First-principles data

barium silicide in #191, Cu incorporated on the Si sublattice (Cu_{Si}), on 1 of 24 sublattice sites by PET-OMAD-S (machine-learned potential) => energy of substitution -0.7 eV
NbRu3 in P63/mmc, (0001) surface, 6.5 Å film by DFT-PBEsol => surface energy 2.6 J m⁻²
Ta2W2S3Se5 in #6 by r2SCAN+SOC => electronic density of states near the Fermi level (within about 0.4 eV) 0.350 states/eV per atom
W-Co compound WCo in #166, (10-10) surface plane, 4.6-Å-thick slab by DFT-r2SCAN => net magnetization 0.5 Bohr magnetons per atom
Mg2La2Bi2O (magnesium lanthanum bismuth oxide) in #139 by MACE-MPA-0 (machine-learned potential) => cell volume per atom 25 Å³/atom
Ba2CuO2F2 in #139, neutral Cu monovacancy (V_{Cu}), supercell size: 35 atoms by r2SCAN+SOC => electronic density of states near the Fermi level (within about 0.4 eV) 0.123 states/eV per atom
K2CuVSe4 (potassium copper vanadium selenide) in #70, (100) surface plane, 5.5-Å-thick slab by r2SCAN+rVV10 (remark: doubtful: it includes the strain energy of another functional's geometry) => surface energy 0.8 J m⁻²
cubic Laves phase TiCr2, Y incorporated on the Ti sublattice (Y_{Ti}), on 1 of 8 sublattice sites by DFT-HSE06 => energy of substitution 2.9 eV
niobium subcarbide in #164, Ge incorporated on the C sublattice (Ge_{C}), on 1 of 9 sublattice sites by DFT-r2SCAN => energy of substitution 4.0 eV
Mg-Sc-Hf compound Mg2Sc3Hf in #123 by DFT-r2SCAN => length of lattice vector a 3.241 Å, length of lattice vector c 13.36 Å
Fr2WOCl5 in #107, N incorporated on the O sublattice (N_{O}), on 1 of 4 sublattice sites by r2SCAN+rVV10 => energy of substitution 2.8 eV
Sc2PdSi2 (scandium palladium silicide), (100) slab, film thickness ~13 Å, plane indexed on the ordered lattice, Lu replacing the outermost Sc atoms by DFT-PBEsol => vacuum work function 3.5 eV
ZnVO3 in Pnma, (001) surface, 10.1 Å film by HSEsol => highest spin moment of any atom 0.932 μ_B
FeCoGa in I4mm, neutral Fe-on-Co antisite, 27-atom cell by HSE12s => electronic density of states near the Fermi level (within about 0.4 eV) 0.254 states/eV per atom, spin polarization around the Fermi energy -24.06 %, total spin magnetic moment of the cell 45.09 μ_B, highest spin moment of any atom 3.392 μ_B
Ta6GaSb in Pm-3 by r2SCAN+SOC => electronic density of states near the Fermi level (within about 0.4 eV) 0.932 states/eV per atom
Sr2TaN3 in C2/c, (001) surface, 18.7 Å film by DFT-HSE06 => CBM depth below vacuum 1.8 eV
KRhTe2 (potassium rhodium telluride) in #166, Pb incorporated on the Rh sublattice (Pb_{Rh}), on 1 of 7 sublattice sites by DFT-HSE06 => energy of substitution 1.6 eV
LaInSe2 in R-3m by DFT-HSE06 => theoretical bandgap energy 1.7 eV
Sc-Pd-Cu compound Sc2PdCu2 in #139, (100) surface plane, 9.9-Å-thick slab by DFT-r2SCAN => surface energy 1.8 J m⁻²
La2Ru3RhGe4 (lanthanum ruthenium rhodium germanide) in #115 by DFT-r2SCAN => electronic density of states near the Fermi level (within about 0.4 eV) 0.428 states/eV per atom
Mg-Y-Sc compound Mg2Y3Sc, (101) slab, thickness ≈ 14 Å, indexed as {301} in the underlying tetragonal cell, Ca substituted for the outermost Mg by DFT-PBEsol => vacuum work function 3.0 eV
Mo-Al compound MoAl5 in #182, Na incorporated on the Al sublattice (Na_{Al}) (site 1 of 3), on 1 of 40 sublattice sites by HSE12s => electronic density of states near the Fermi level (within about 0.4 eV) 0.165 states/eV per atom
ZrTaSi in P4/nmm, (100) surface, 5.7 Å film by optB88-vdW => electronic density of states near the Fermi level (within about 0.2 eV) 1.152 states/eV per atom
Hf6In2N (hafnium indium nitride) in #164, (0001) surface plane, 5.1-Å-thick slab by DFT-PBEsol => electronic density of states near the Fermi level (within about 0.2 eV) 1.016 states/eV per atom
V-Fe compound VFe3 in #69 by MACE-MPA-0 (machine-learned potential) => cell volume per atom 12 Å³/atom
Co-Pt-Pd compound Co3PtPd2 in #12, (100) surface plane, 10.9-Å-thick slab by DFT-r2SCAN => electronic density of states near the Fermi level (within about 0.2 eV) 0.890 states/eV per atom, spin polarization around the Fermi energy -69.02 %, highest spin moment of any atom 2.189 μ_B
Ba2V3O9 in P21, Hf substituting for V (site 3 of 3), 1 in 6 by DFT-r2SCAN => length of lattice vector a 8.273 Å, length of lattice vector b 6.044 Å, length of lattice vector c 9.367 Å, average distance from the impurity site to its closest neighbour 2.042 Å, per-atom volume change ΔV/V_0 2.262 %
Co2ZrTi2Ge4 (cobalt zirconium titanium germanide) in #12 by DFT-PBEsol => cell volume per atom 15 Å³/atom
Ga2GeBi in I-42d, (110) surface, 4.2 Å film by DFT-PBEsol => surface energy 0.5 J m⁻²
BaSr2CaS4 (barium strontium calcium sulfide) in #65 by WC => formation energy from the elements -2.3 eV per atom
δ′-dititanium nitride by DFT-PBEsol => formation energy from the elements -1.5 eV per atom [expt.: Ti2N (P42/mnm): formation enthalpy = -397.4 kJ/mol (handbook value quoted as experimental)]
Mg15Sb in P-6m2, neutral Sb-on-Mg antisite (site 2 of 5), 48-atom cell, Sb-rich by PET-OMat-S (machine-learned potential) => ΔE_f -0.5 eV